Calculations on the (11-20) surface of TiSi3C4 (P3m1) (7.8 Å film) with r2SCAN+rVV10 yield an ionisation energy of 4.88 eV. With r²SCAN, we obtain for the (112̄0) face of tr3-CaSi₂ (9.5 Å thin film) an average nearest-neighbor distance ⟨dNN⟩ of 2.566 Å, a slab thickness d between the centres of the outermost atoms of 7.847 Å and a shortest interatomic contact of 2.287 Å. With HSE06@PBE, we obtain for the (11-20) surface of CuPt-ordered In2PAs (R3m) (6.3 Å film) a calculated energy gap of 1.12 eV. Calculations on the (110) face of B2 YRh (7.2 Å thin film) with PBEsol yield an average DOS within approximately ±0.2 eV of the Fermi level of 0.644 states/eV per atom. With WC, we obtain for an atomically thin sheet of Hf₂Sn₂TeS₃Se₄ (remark: doubtful) an electron affinity (EA) of 5.91 eV. Calculations on the (100) face of Fe₂Ni₃ (C2/m) (7.2 Å thin film) with PBE yield an average nearest-neighbor distance ⟨dNN⟩ of 2.434 Å, a slab thickness d between the centres of the outermost atoms of 6.258 Å and a shortest interatomic contact of 2.400 Å. With PBE+D3(BJ), we obtain for SbSeI (Pnma) a cell volume per atom of 30.7 Å^3/atom. When it is measured, the volume is 31.15 Å³/atom (diffraction). With PBEsol, we obtain for O substituting for N in Zr2CN (P-6m2) (1 in 8) an average DOS within approximately ±0.4 eV of the Fermi level of 0.260 states/eV per atom. With LDA, we obtain for a neutral Ta vacancy (next to 3 S and 4 Se) in PdTa2S3Se3 (Cm) (27-atom cell) an average DOS within approximately ±0.4 eV of the Fermi level of 0.243 states/eV per atom. With PBE, we obtain for a thin (111)-oriented layer of Pd (approximately 9 Å thick, with Pt on the outermost Pd sites) an average DOS within approximately ±0.2 eV of the Fermi level of 2.058 states/eV per atom. Calculations on Si-site vanadium (next to 3 N and 1 O) in BaSi₆N₈O (Cm) (1/12 substitution) with PBEsol (remark: doubtful: it relaxed to a cell whose proportions differ from the given one's by over 8%) yield a substitution energy E_sub of 2.33 eV. With revPBE+D3, we obtain for Zn₃CdSe₂S₂ (Pm) a mh* (harmonic average over directions) of 0.350 m0. With r²SCAN, we obtain for Hf₅NbC₂N₄ (P3̄m1) an average DOS within approximately ±0.4 eV of the Fermi level of 0.278 states/eV per atom. Calculations on LaIrSi₃ (I4mm) with PET-OMat-S (machine-learned potential) yield a cell volume per atom of 18.3 Å^3/atom. As measured, it has a volume of 17.99 Å³/atom (diffraction). Calculations on the (110) surface of LiAsSe2 (C2/m) (16.2 Å film) with PBEsol yield a slab thickness d between the centres of the outermost atoms of 13.91 Å. With r²SCAN, we obtain for C-site Cl (next to 4 Hf and 2 Ta) in Hf₄TaC₅ (I4/m) (doped with 5% chlorine) an average DOS within approximately ±0.4 eV of the Fermi level of 0.170 states/eV per atom. Calculations on the (110) face of rock-salt PbSe (8.7 Å thin film) with PBE yield an electron affinity (EA) of 3.60 eV. Measurements on PbSe (Fm-3m) find an electron affinity of 4.2 eV. With HSE06@PBE, we obtain for the (100) face of ordered Ba₀.₅Sr₀.₅F₂ (Pmn2₁) (4.0 Å thin film) a calculated energy gap of 8.38 eV. Calculations on a neutral In interstitial in CdZnIn4O8 (F-43m) (28-atom cell, from the pure elements) with PBEsol (remark: doubtful) yield a ΔEf of 3.57 eV. Calculations on a neutral O monovacancy (next to 3 Mg and 3 Zn) in Mg₂ZnO₃ (P2₁/m) (24-atom simulation cell) with LDA yield a calculated maximum gap around the Fermi energy of 2.362 eV and a calculated gap between the highest occupied and lowest unoccupied levels of 2.362 eV. Calculations on ZrS₂ (P6₃mc) with PBE+D3(BJ) yield a heat of formation of -1.66 eV/atom. In the lab, ZrS2 (P-3m1) shows a formation enthalpy of -135.3 kcal/mol (298 K). Calculations on a neutral Sn antisite on the Si site (next to 3 Si and 1 Sn) in SnSi₂ (C2/m) (36-atom simulation cell) with r²SCAN yield a calculated maximum gap around the Fermi energy of 0.479 eV and a calculated gap between the highest occupied and lowest unoccupied levels of 0.479 eV. Calculations on Al-site Zn in C54 RuAl₂ (1/16 substitution) with PBE yield a substitution energy E_sub of 1.19 eV. With r²SCAN, we obtain for Mg₂Ge₂C₂SeS (Fmm2) (remark: doubtful) a mh* (harmonic average over directions) of 0.823 m0. With r2SCAN+D3(BJ), we obtain for a neutral S monovacancy (site 3 of 8) in NbWMo₂S₈ (P1) (24-atom simulation cell) a mean outward NN displacement Δr around the defect of -0.024 Å and a largest host-atom relaxation distance of 0.037 Å. With PBE, we obtain for ilmenite-type MnNiO3 (R-3) (remark: not the ground state; doubtful) a highest spin magnetic moment among all atomic sites of 2.588 μB. Experiment gives MnNiO3 (R-3) an ordered moment of 2.2 μB (for Mn, neutron diffraction). With r²SCAN, we obtain for the (101) face of NiIn₂ (I4/mcm) (6.3 Å thin film) an electron work function of 4.32 eV. Calculations on Ge2ZrTiO8 (P2) with PBE yield an ε(0) of 22.4. Calculations on a neutral Si monovacancy (6-fold site) in ordered Ge₀.₅Si₂.₅N₄ (R3̄m) (supercell size: 28 atoms, reference: pure elements) with PBE yield a ΔEf of 8.84 eV. Calculations on an atomically thin sheet of GeTe with PBEsol yield an electron affinity (EA) of 3.42 eV. Calculations on the (0001) surface of hcp Ru (P63/mmc) (8.6 Å film) with WC (remark: doubtful: it includes the strain energy of another functional's geometry) yield a surface formation energy of 3.02 J/m². With PBE0@PBE, we obtain for the (100) face of α-cristobalite-like CO₂ (P4₁2₁2) (8.0 Å thin film) a calculated min. direct gap of 7.302 eV.